Simulation summary

Within r²SCAN, Reuss's bound at 300 K, ZrW2N4 in Cc is found to have a Reuss bulk modulus K_R at 300 K (r2SCAN) of 268.2 GPa.

Within r²SCAN, Reuss's bound at 300 K, BeLi6O4 in P6_3mc is found to have a Reuss bulk modulus K_R at 300 K (r2SCAN) of 88.0 GPa.

Cd2Cu3Zn in P6_3/mmc was studied in r²SCAN, Reuss's bound at 300 K, where its Reuss bulk modulus K_R at 300 K (r2SCAN) equals 102.1 GPa.

Within r²SCAN, Reuss's bound at 300 K, BO3Rh in P6_3/m is found to have a Reuss bulk modulus K_R at 300 K (r2SCAN) of 99.7 GPa.

Si7C in P-43m was studied in r²SCAN, Reuss's bound at 300 K, where its Reuss bulk modulus K_R at 300 K (r2SCAN) equals 110.2 GPa.

CaN2W in P2_1/m was studied in r²SCAN, Reuss's bound at 300 K, where its Reuss bulk modulus K_R at 300 K (r2SCAN) equals 206.5 GPa.

aragonite-type neodymium orthoborate was studied in r²SCAN, Reuss's bound at 300 K, where its Reuss bulk modulus K_R at 300 K (r2SCAN) equals 113.4 GPa.

CoCuHfTi in F-43m was studied in r²SCAN, Reuss's bound at 300 K, where its Reuss bulk modulus K_R at 300 K (r2SCAN) equals 139.8 GPa.

delafossite copper scandium oxide in R-3m was studied in r²SCAN, Reuss's bound at 300 K, where its Reuss bulk modulus K_R at 300 K (r2SCAN) equals 139.5 GPa.

Within r²SCAN+rVV10, Reuss's bound at 300 K, NaLi2P in Fm-3m is found to have a Reuss bulk modulus K_R at 300 K (r2SCAN) of 37.6 GPa.

Within r²SCAN, Reuss's bound at 300 K, Cu3Sn in P63/mmc is found to have a Reuss bulk modulus K_R at 300 K (r2SCAN) of 111.5 GPa. When Cu3Sn (Pmmn) is measured, the bulk modulus is 113.8 GPa (ultrasonic pulse-echo).

F6MgPd in R-3 was studied in r²SCAN, Reuss's bound at 300 K, where its Reuss bulk modulus K_R at 300 K (r2SCAN) equals 29.6 GPa.

Within r²SCAN, Reuss's bound at 300 K, aluminum antimonate (AlSbO4) in P2_1/c is found to have a Reuss bulk modulus K_R at 300 K (r2SCAN) of 200.9 GPa.

Within r²SCAN, Reuss's bound at 300 K, Lu2Si2O7 in C2/m is found to have a Reuss bulk modulus K_R at 300 K (r2SCAN) of 154.3 GPa.

Al6Ga6MgSm4 in Im-3m was studied in r²SCAN, Reuss's bound at 300 K, where its Reuss bulk modulus K_R at 300 K (r2SCAN) equals 69.5 GPa.

CuGe6Ni3 in I4/mmm was studied in r²SCAN, Reuss's bound at 300 K, where its Reuss bulk modulus K_R at 300 K (r2SCAN) equals 111.7 GPa.

CoIr4 in I4/m was studied in r²SCAN, Reuss's bound at 300 K, where its Reuss bulk modulus K_R at 300 K (r2SCAN) equals 319.9 GPa.

Within r²SCAN, Reuss's bound at 300 K, HfO6Ta3 in R-3 is found to have a Reuss bulk modulus K_R at 300 K (r2SCAN) of 154.5 GPa.

Within r²SCAN, Reuss's bound at 300 K, AsBSi6 in R3m is found to have a Reuss bulk modulus K_R at 300 K (r2SCAN) of 99.1 GPa.

Within r²SCAN, Reuss's bound at 300 K, C2CoU in P4/nmm is found to have a Reuss bulk modulus K_R at 300 K (r2SCAN) of 197.6 GPa.

Within r²SCAN, Reuss's bound at 300 K, Al6Ca3LiO12 in Cmm2 is found to have a Reuss bulk modulus K_R at 300 K (r2SCAN) of 44.1 GPa.

Within r²SCAN, Reuss's bound at 300 K, MgNiAl2 in Cmcm is found to have a Reuss bulk modulus K_R at 300 K (r2SCAN) of 88.2 GPa.

Cs2F6HgPd in Fm-3m was studied in r²SCAN, Reuss's bound at 300 K, where its Reuss bulk modulus K_R at 300 K (r2SCAN) equals 61.7 GPa.

Within r²SCAN, Reuss's bound at 300 K, Si3PON5 in P1 is found to have a Reuss bulk modulus K_R at 300 K (r2SCAN) of 140.1 GPa.